When Pd2TeSeO6 in Cm is calculated with optB88-vdW, the average volume per atom is 15 A^3/atom.
We ran DFT-PBEsol on Rb3KZnP2 in R3m and found that its average volume per atom is 36 A^3/atom.
We ran DFT-PBEsol on CuPd5Au6In4 in Fmmm and found that its average volume per atom is 17 A^3/atom.
We ran MACE-MPA-0 (machine-learned potential) on Ca6Cu2N4SO in I4/mmm and found that its average volume per atom is 16 A^3/atom.
When BaAsF in Cmcm is calculated with SevenNet-l3i5 (machine-learned potential), the average volume per atom is 24 A^3/atom.
When Ca4InSb in P4/mmm is calculated with DFT-PBEsol, the average volume per atom is 35 A^3/atom.
We ran OFR2 on TmPd2Sn in Fm-3m and found that its average volume per atom is 19 A^3/atom. When it is measured, the volume is 19.14 Å³/atom (diffraction).
When WNi2 in P6/mmm is calculated with AM05, the average volume per atom is 12 A^3/atom.
We ran DFT-HSE06 on ordered Mg0.5Zn2.5Au in C2/m and found that its average volume per atom is 17 A^3/atom.
We ran PET-OMat-S (machine-learned potential) on Mg6ZnGa in P4/mmm and found that its average volume per atom is 20 A^3/atom.
When Zr5Cu2In in I4/mmm is calculated with PET-MAD-S 1.6 (machine-learned potential), the average volume per atom is 20 A^3/atom.
When ReSeTe in F-43m is calculated with DFT-PBEsol, the average volume per atom is 22 A^3/atom.
When Co2ZrSi2 in I4/mmm is calculated with DFT-r2SCAN, the average volume per atom is 13 A^3/atom.
We ran DFT-r2SCAN on Sr3AlGaAs4 in C2 and found that its average volume per atom is 27 A^3/atom.
When FrK2Ag3Bi2 in R-3m is calculated with PET-MAD-S 1.6 (machine-learned potential), the average volume per atom is 35 A^3/atom.
We ran DFT-r2SCAN on Zr2TaNbGe2 in Immm and found that its average volume per atom is 19 A^3/atom.
When LaYO3 in R-3 is calculated with MACE-MPA-0 (machine-learned potential), the average volume per atom is 16 A^3/atom.
When Ti3NbRu4 in P4/mmm is calculated with DFT-PBEsol, the average volume per atom is 14 A^3/atom.
We ran DFT-PBEsol on FeCo4Ni in P3m1 and found that its average volume per atom is 10 A^3/atom.
We ran DFT-PBEsol on RhIn2 in I4/mcm and found that its average volume per atom is 20 A^3/atom.
When MgCd3Hf4Pt6 in Pm is calculated with DFT-r2SCAN, the average volume per atom is 19 A^3/atom.
When Ga4PAs2Bi in P-4m2 is calculated with DFT-r2SCAN, the average volume per atom is 24 A^3/atom.
We ran DFT-PBEsol on InBiSb in P6_3/mmc and found that its average volume per atom is 28 A^3/atom.
We ran DFT-r2SCAN on FeSc2Si2 in Immm and found that its average volume per atom is 16 A^3/atom.
We ran SevenNet-l3i5 (machine-learned potential) on Ca3Rh in Pnma and found that its average volume per atom is 30 A^3/atom.
We ran PET-MAD-S 1.6+D3(BJ) (machine-learned potential) on ordered CdSe0.5Te0.5 in Cm and found that its average volume per atom is 31 A^3/atom.
When FrAlPo2 in C2/c is calculated with DFT-PBEsol, the average volume per atom is 42 A^3/atom.
We ran MACE-MPA-0 (machine-learned potential) on Cs3RbNa2As2 in P3m1 and found that its average volume per atom is 43 A^3/atom.
We ran EAM (force field) on Ni3Cu2Al in P-3m1 and found that its average volume per atom is 12 A^3/atom.
When ScZrRuIr in Imm2 is calculated with MS-B86bl, the average volume per atom is 17 A^3/atom.
We ran DFT-PBEsol on Ba4Ni7PtP12 in P-1 and found that its average volume per atom is 20 A^3/atom.
We ran DFT-PBEsol on AlGa2B3N6 in P31m and found that its average volume per atom is 8 A^3/atom.